Fe3O4 (iron(II,III) oxide) (Fd-3m, #227) (at 5 GPa) was studied in PBEsol (remark: without LO-TO splitting), where its highest-frequency Γ mode without LO–TO splitting equals 644 cm⁻¹. As measured, Fe3O4 (cubic inverse spinel, Fd-3m) at ambient pressure has a highest zone-centre phonon of 668 cm⁻¹ (single crystal, Raman spectroscopy).

Within N12, Ti3NbIr2 (Cmmm) is found to have a cell volume per atom of 15.1 Å^3/atom.